Formula, Space group, System, Functional, Result, experiment
FeCoNi4, "P21/m, #11", -, EAM (force field), "G_VRH 71.38 GPa; VRH Young's modulus 187.4 GPa; VRH Poisson's ratio 0.313; speed of sound (longitudinal, polycrystalline) 5.471 km/s; polycrystalline transverse sound velocity 2.856 km/s; Debye temperature from elastic constants 427.0 K", -
RbFeF6, "R-3, #148", -, PET-OMat-S (machine-learned potential), G_VRH 7.18 GPa; VRH Young's modulus 18.47 GPa; C11 27.29 GPa; C12 8.91 GPa; C13 6.80 GPa; C33 30.08 GPa, -
La4PdIrSn8, Cm, -, PET-OMat-S (machine-learned potential), "G_VRH 28.85 GPa; VRH Young's modulus 74.81 GPa; VRH Poisson's ratio 0.297; speed of sound (longitudinal, polycrystalline) 3.569 km/s; polycrystalline transverse sound velocity 1.919 km/s; Debye temperature from elastic constants 211.8 K", -
IrCuO4, "Cmmm, #65", -, MACE-MPA-0 (machine-learned potential), "G_VRH 40.90 GPa; VRH Young's modulus 112.1 GPa; VRH Poisson's ratio 0.371; speed of sound (longitudinal, polycrystalline) 4.946 km/s; polycrystalline transverse sound velocity 2.242 km/s; Debye temperature from elastic constants 339.7 K", -
zinc-blende ZnSe, "F-43m, #216", -, WC, G_VRH 28.57 GPa; VRH Young's modulus 74.98 GPa; C11 90.09 GPa; C12 54.84 GPa; C44 39.49 GPa, "shear modulus 28.9 GPa (polycrystal, ultrasonic pulse-echo overlap), Young's modulus 70 GPa, C11 85.9 GPa (298 K), C12 50.2 GPa (cubic, single crystal, 298 K), C44 44.1 GPa (cubic ZnS structure)"
Si4Ge7C5, "Pm, #6", -, PET-OMat-S (machine-learned potential), "G_VRH 38.59 GPa; VRH Young's modulus 96.91 GPa; VRH Poisson's ratio 0.256; speed of sound (longitudinal, polycrystalline) 5.197 km/s; polycrystalline transverse sound velocity 2.978 km/s; Debye temperature from elastic constants 389.0 K", -
Au3AgIn2, "P3m1, #156", -, PET-OMat-S (machine-learned potential), G_VRH 14.59 GPa; VRH Young's modulus 41.20 GPa; C11 77.14 GPa; C12 69.10 GPa; C13 77.23 GPa; C33 145.8 GPa, -
Ba4Cu2Au, P1, P1 order, SevenNet-l3i5 (machine-learned potential), "G_VRH 9.75 GPa; VRH Young's modulus 23.37 GPa; largest normal-mode wavenumber at the simulation cell's Brillouin-zone center 166.9 cm^-1; VRH Poisson's ratio 0.198; speed of sound (longitudinal, polycrystalline) 2.342 km/s; polycrystalline transverse sound velocity 1.437 km/s", -
Cs2BiF6, "Fm-3m, #225", -, DFT-r2SCAN, G_VRH 4.84 GPa; VRH Young's modulus 13.05 GPa; C11 20.58 GPa; C12 11.25 GPa; C44 4.96 GPa; VRH Poisson's ratio 0.348, -
C4H5N3Te, "P-1, #2", -, rVV10, G_VRH 5.81 GPa; VRH Young's modulus 15.49 GPa; VRH Poisson's ratio 0.333, -
AgGaS2, "P-4m2, #115", -, DFT-r2SCAN, G_VRH 22.18 GPa; VRH Young's modulus 60.12 GPa; C11 112.9 GPa; C12 31.45 GPa; C13 58.85 GPa, "AgGaS2 (I-42d): shear modulus 19 GPa, Young's modulus 52 GPa"
KVHFCl2, Pmmm, -, SevenNet-0 (machine-learned potential), "G_VRH 15.43 GPa; VRH Young's modulus 40.14 GPa; VRH Poisson's ratio 0.301; speed of sound (longitudinal, polycrystalline) 4.739 km/s; polycrystalline transverse sound velocity 2.530 km/s; Debye temperature from elastic constants 306.1 K", -
ZrNiGe4, "P4/mmm, #123", -, PET-OMat-S (machine-learned potential), "G_VRH 48.66 GPa; VRH Young's modulus 125.2 GPa; VRH Poisson's ratio 0.286; speed of sound (longitudinal, polycrystalline) 4.912 km/s; polycrystalline transverse sound velocity 2.689 km/s; Debye temperature from elastic constants 339.9 K", -
ZrNbPd12Sb2, "I4/mmm, #139", -, PET-OMat-S (machine-learned potential), G_VRH 49.75 GPa; VRH Young's modulus 134.5 GPa; C11 191.7 GPa; C12 129.6 GPa; C13 127.1 GPa; C33 212.4 GPa, -
LiNbIrAl, "F-43m, #216", -, DFT-PBEsol, G_VRH 98.86 GPa; VRH Young's modulus 250.8 GPa; C11 263.5 GPa; C12 139.2 GPa; C44 134.9 GPa; VRH Poisson's ratio 0.269, -
Zr4TiIn5, "P4/mmm, #123", -, SevenNet-0 (machine-learned potential), G_VRH 20.56 GPa; VRH Young's modulus 57.48 GPa; C11 104.6 GPa; C12 82.22 GPa; C13 90.43 GPa; C33 117.8 GPa, -